When NaGaSe2 (P-6m2) is calculated with revPBE+D3(BJ) (remark: doubtful: the cell isn't fully relaxed), the electronic density of states near the Fermi level (within about 0.2 eV) is 0.534 states/eV per atom.

We ran r2SCAN on orthorhombic InZnCuSb2 (Pmmm, #47) and found that its atomic volume is 22.9 Å³ per atom.

When tetragonal Al2BiLaO6 (I-42m, #121) is calculated with PBE, the hole conductivity effective mass (directional harmonic mean) is 1.259 mₑ.

When trigonal MoSnSrO6 (P312, #149) is calculated with r2SCAN, the formation energy per atom is -2.35 eV/atom.

When tetragonal InNaTe2 (I4/mcm, #140) (at p = 1 GPa) is calculated with PBEsol, the hole conductivity effective mass (directional harmonic mean) is 0.437 mₑ.

When monoclinic MoWO6 (P21, #4) (-1.5% axial strain in the [010] direction) is calculated with PBE, the calculated bandgap energy is 1.25 eV.

When Mg2Zn2SeTe3 (Fmm2) (-1.5% uniaxial strain along [100], other dimensions held) is calculated with HSE06@PBE, the calculated minimum direct band gap is 2.304 eV.

We ran AM05 on HfZr2N3 (P-6m2) (-0.5% biaxial strain in the (0001) plane) and found that its electronic density of states near the Fermi level (within about 0.4 eV) is 0.253 states/eV per atom.

When orthorhombic CoPtSi2 (Pmc21, #26) (-2.4% axial strain in the [100] direction) is calculated with PBE, the electronic density of states near the Fermi level (within about 0.2 eV) is 0.275 states/eV per atom, the energy difference ΔE with respect to the unstrained lattice is 3.013 meV/atom and the σ_uniaxial (tensile > 0) is -2.672 GPa.

We ran PBEsol on rhombohedral ZnHgTe2 (R-3m, #166) and found that its electronic density of states near the Fermi level (within about 0.2 eV) is 0.573 states/eV per atom and its average band velocity magnitude at E_F is 6.625 10⁵ m/s.

We ran PBEsol on Li2MgSn (P63/mmc) (on the lattice of Li2MgPb) and found that its C44 is 14.63 GPa, its Poisson's ratio ν_H in the Hill approximation is 0.188, its v_L (polycrystal) is 4.396 km/s, its aggregate shear-wave velocity V_S is 2.726 km/s and its Debye temperature Θ_D from the average sound velocity is 319.0 K.

We ran PET-OMat-S (machine-learned potential) on NaLi2CuS2 (P-6m2) and found that its softest optical mode frequency at q = 0 (negative if unstable) is -133.9 1/cm.

We ran PBE on tetragonal ZnCd2Se3 (I-4m2, #119) and found that its atomic volume is 27.6 Å³ per atom.

We ran GFN1-xTB (tight binding) on orthorhombic Ge5Si (Imm2, #44) (+1.5% (001) biaxial strain) and found that its energy difference ΔE with respect to the unstrained lattice is 3.537 meV/atom and its ⟨σ_∥⟩ (tension positive) is 1.552 GPa.

When trigonal Sn2SSe2Te (P3m1, #156) is calculated with r²SCAN+rVV10, the calculated bandgap energy is 0.00 eV.

We ran PBE on hexagonal TlW3O9 (P6mm, #183) (-3.6% (10-10) biaxial strain) and found that its c is 3.708 angstrom, its calculated density is 8.511 g/cc, its nearest-neighbor distance averaged over all atoms is 1.979 angstrom, its minimum distance from Tl to its nearest neighbors is 3.105 angstrom, its longest Tl–neighbour distance in the first coordination sphere is 3.152 angstrom and its perpendicular strain ε_⊥ along the (10-10) normal is 1.365 %.

We ran mBJ on trigonal In2BiYO6 (P-3m1, #164) (+1.5% (0001) biaxial strain) and found that its calculated bandgap energy is 2.49 eV.

When orthorhombic WMoO5 (Amm2, #38) is calculated with vdW-DF-cx (remark: doubtful: it includes the strain energy of another functional's geometry), the formation energy per atom is -2.07 eV/atom.

We ran PBEsol on orthorhombic TaVO4 (Cmc21, #36) and found that its calculated density is 7.177 g/cc, its nearest-neighbor distance averaged over all atoms is 1.937 angstrom, its a-axis lattice constant is 3.518 angstrom, its cell length b is 15.97 angstrom, its c is 4.876 angstrom and its mean distance d_avg of the 7 nearest atoms from the V site is 2.122 angstrom.

We ran LDA on hexagonal VTl2CS (P-6m2, #187) (remark: doubtful) and found that its atomic volume is 18.7 Å³ per atom.

We ran SevenNet-0 (machine-learned potential) on trigonal ZrTe2 (zirconium(IV) telluride) (P-3m1, #164) and found that its atomic volume is 30.5 Å³ per atom.

When cubic InB3As4 (P-43m, #215) is calculated with PET-MAD-S 1.6 (machine-learned potential), the formation energy per atom is 0.17 eV/atom.

We ran HSE06 on cubic SnS (tin(II) sulfide) (F-43m, #216) and found that its calculated bandgap energy is 0.41 eV. In experiments on SnS (alpha-SnS, orthorhombic Pnma), the band gap is 1.05 eV.

We ran HSE06@PBE on a 2D sheet of Al2SeS (remark: doubtful) and found that its E_vac − E_VBM is 6.48 eV.